GaAl3P3As (space group Pm) | PET-OMat-S (machine-learned potential) | volume per atom 21.5 A^3/atom
TaCu3Al (space group Cmcm) | SG4 | electronic DOS in a window of about ±0.2 eV centered on the Fermi energy 0.375 states/eV per atom
SnPb5S2Se4 (space group C2/m) | PBEsol | formation energy -0.52 eV atom⁻¹
nickel monoaluminide (space group R-3m) | PBEsol | compression modulus 158 GPa [experiment: NiAl (Pm-3m): bulk modulus = 158 GPa]
C14H24N2NiO15P4 (space group C2/c), at 4 GPa | LDA+U | largest single-site spin moment (m_max) 1.711 Bohr magnetons
Cu5Zn4Tl (space group P4/mmm) | PET-OMAD-S (machine-learned potential) | C11 108.7 GPa | C12 105.7 GPa | C13 84.73 GPa | C33 114.5 GPa | C44 -2.95 GPa
NbMoSeTe3 (space group P-6m2), -2.25% uniaxial strain along [1-100] | BEEF-vdW | volume per atom 26.0 A^3/atom
GdScCu4 (space group Pmna) | PBEsol | lattice parameter a 6.476 Å | lattice constant b 8.401 Å | c 7.137 Å | mass density 7.807 g cm⁻³ | average distance from each atom to its closest neighbor 2.538 Å